Simulation summary

According to PBE, ThRhAs [P63mc] has an average volume per atom of 21.0 A^3/atom.
Measurements on KFeF3 (Pm-3m) find a volume of 13.98 Å³/atom (diffraction). According to r2SCAN, KFeF3 [R-3m] has an average volume per atom of 13.8 A^3/atom.
At the r²SCAN+rVV10 level, Zr6CI12 [R-3] shows a magnetic moment per atom of 0.00 Bohr magnetons per atom.
At the r²SCAN+U level, K2Fe4UO10 [R3] shows a mass density of 5.30 g/cm3 and a signed distance to the hull of all other phases (positive above) of 90 meV per atom.
At the r2SCAN level, SrMnNiAs2 [P4/nmm] shows an enthalpy of formation of -0.82 eV per atom.
According to r²SCAN+rVV10, TlAl2AsO6 [P-3] has a magnetic moment per atom of 0.00 Bohr magnetons per atom.
According to r2SCAN, La2InGa2 [P4/mbm] has an average volume per atom of 26.5 A^3/atom.
At the HSE06 level, NaLuW2O8 [I-4] shows a calculated VBM–CBM gap of 5.25 eV.
According to r2SCAN, cubic K2SiF6 [Fm-3m] has a bulk elastic modulus of 25 GPa.
According to r²SCAN+rVV10, RbAgBr3 [C2/m] has a magnetic moment per atom of 0.00 Bohr magnetons per atom.
Experimentally, AgHgSBr (Pmma) has a volume of 26.49 Å³/atom (diffraction). At the r²SCAN+D4 level, AgHgSBr [Pmma] shows an average volume per atom of 26.5 A^3/atom.
At the rev-vdW-DF2 level, SrSnS2 [Cc] shows an average volume per atom of 26.6 A^3/atom.
According to r2SCAN, Ti5P3H [P63/mcm] has a largest local moment of 0.36 Bohr magnetons, a spontaneous magnetization of 0.18 T, a magnitude of the spin polarization at the Fermi level of 27 % and an energy by which FM order is favored over the best competing order of 4 meV per magnetic atom.
In experiments on LiBO2 (P21/c), the optical gap is 7.56 eV (vacuum-UV transmission cutoff). At the HSE06 level, LiBO2 [P21] shows a calculated VBM–CBM gap of 7.25 eV.
According to HSE06, NiMn2Se3 [P63/mcm] has a calculated VBM–CBM gap of 1.73 eV.
At the r2SCAN level, Hf5CuSn3 [P63/mcm] shows an enthalpy of formation of -0.42 eV per atom.